{"compound": "Na2AgI3", "space_group": "P-3m1", "system": "+1.6% biaxial strain in the (0001) plane", "method": "HSE06@PBE", "theoretical band gap [eV]": 3.57}
{"compound": "Si3Sn3V10", "space_group": "P-62m", "method": "DFT (PBEsol)", "volume [Å³/atom]": 14.7}
{"compound": "AlOs2Ta", "space_group": "Fm-3m", "method": "DFT (PBEsol)", "formation energy [eV/atom]": -0.50}
{"compound": "SeTeZn2", "space_group": "P3m1", "system": "-1.2% uniaxial strain along [0001]", "method": "r2SCAN meta-GGA", "lattice constant a [Å]": 4.172, "lattice constant c [Å]": 20.26, "density [g/cm³]": 5.502, "mean distance to the nearest neighbour [Å]": 2.506, "shortest distance from Se to its first shell of neighbours [Å]": 2.442, "longest distance from Se to its first shell of neighbours [Å]": 2.515}
{"compound": "TaW3", "space_group": "Pm-3n", "method": "DFT (PBEsol)", "formation energy [eV/atom]": 0.12}
{"compound": "C2SiTa", "space_group": "R3m", "method": "DFT-LDA", "elastic constant C13 [GPa]": 117.5, "elastic constant C33 [GPa]": 428.8, "elastic constant C44 [GPa]": 52.33, "Poisson's ratio (Hill average)": 0.309, "longitudinal speed of sound in a polycrystal [km/s]": 6.548, "transverse speed of sound in a polycrystal [km/s]": 3.440}
{"compound": "anhydrite (CaSO4)", "space_group": "Cmcm", "system": "-0.8% biaxial strain in the (001) plane", "method": "PET-OMat-S (machine-learned potential)", "energy relative to the unstrained cell [meV/atom]": 0.765, "mean in-plane stress, positive in tension [GPa]": -1.202}
{"compound": "defect chalcopyrite Al2CdTe4", "method": "PET-OMAD-S (machine-learned potential)", "volume [Å³/atom]": 31.6}
{"compound": "TiNbSi2", "space_group": "Pmmm", "method": "PET-MAD-S 1.6 (machine-learned potential)", "shear modulus (Hill average) [GPa]": 57.39, "Young's modulus (Hill average) [GPa]": 151.4, "Poisson's ratio (Hill average)": 0.319, "longitudinal speed of sound in a polycrystal [km/s]": 6.325, "transverse speed of sound in a polycrystal [km/s]": 3.258, "elastic Debye temperature [K]": 439.2}
{"compound": "Sn", "space_group": "Pm-3m", "method": "DFT (PBEsol)", "remark": "doubtful", "density of states within about 0.2 eV of the Fermi level [states/eV per atom]": 0.572, "mean Fermi velocity [10⁵ m/s]": 13.47}
{"compound": "BaHf2O6Sr", "space_group": "P4/mmm", "system": "at 10 GPa", "method": "DFT (PBE)", "volume [Å³/atom]": 13.8}
{"compound": "CaGaSiH", "space_group": "P3m1", "method": "r2SCAN meta-GGA", "electron effective mass [m_e]": 0.26}
{"compound": "Pb4SSeTe2", "space_group": "P2/m", "method": "HSE06 hybrid DFT", "theoretical smallest direct gap [eV]": 1.032}
{"compound": "Bi2SnZn", "space_group": "R3m", "method": "DFT (PBE)", "density of states within about 0.2 eV of the Fermi level [states/eV per atom]": 0.172, "mean Fermi velocity [10⁵ m/s]": 5.535}
{"compound": "La2Lu2O9Y2", "space_group": "P3m1", "system": "-2.4% uniaxial strain along [0001]", "method": "DFT (PBE)", "theoretical smallest direct gap [eV]": 3.732}
{"compound": "O8TiV2W", "space_group": "P2/m", "system": "at 4 GPa", "method": "PET-OMat-S (machine-learned potential)", "volume [Å³/atom]": 10.8}
{"compound": "copper strontium tin selenide", "space_group": "Ama2", "method": "DFT (PBEsol)", "volume [Å³/atom]": 24.5}
{"compound": "W5Co", "space_group": "Cmmm", "system": "at 2.5 GPa", "method": "MACE-MPA-0 (machine-learned potential)", "volume [Å³/atom]": 15.1}
{"compound": "Li2MnCoP2", "space_group": "P-4m2", "system": "+1% biaxial strain in the (001) plane", "method": "PBE+rVV10L", "volume [Å³/atom]": 13.5}
{"compound": "AlGa2N3", "space_group": "P3m1", "system": "-2.4% uniaxial strain along [11-20]", "method": "DFT-LDA", "lattice constant a [Å]": 3.130, "lattice constant c [Å]": 15.31, "density [g/cm³]": 5.420, "mean distance to the nearest neighbour [Å]": 1.894, "shortest distance from Ga to its first shell of neighbours [Å]": 1.906, "longest distance from Ga to its first shell of neighbours [Å]": 1.938}
{"compound": "cubic BaSi2", "space_group": "P4132", "method": "PET-OMat-S (machine-learned potential)", "volume [Å³/atom]": 25.9, "observed": "BaSi2 (P-3m1): volume 25.20 Å³/atom (diffraction)"}
{"compound": "BiFeMoP", "space_group": "Pm", "method": "vdW-DF-C09", "formation energy [eV/atom]": 0.06}
{"compound": "B8LaThW2", "space_group": "Amm2", "method": "DFT-LDA", "density of states within about 0.4 eV of the Fermi level [states/eV per atom]": 0.248}
{"compound": "Cu2KO4Y", "space_group": "Amm2", "method": "DFT-LDA", "density of states within about 0.2 eV of the Fermi level [states/eV per atom]": 0.159, "spin polarisation near the Fermi level [%]": -50.93}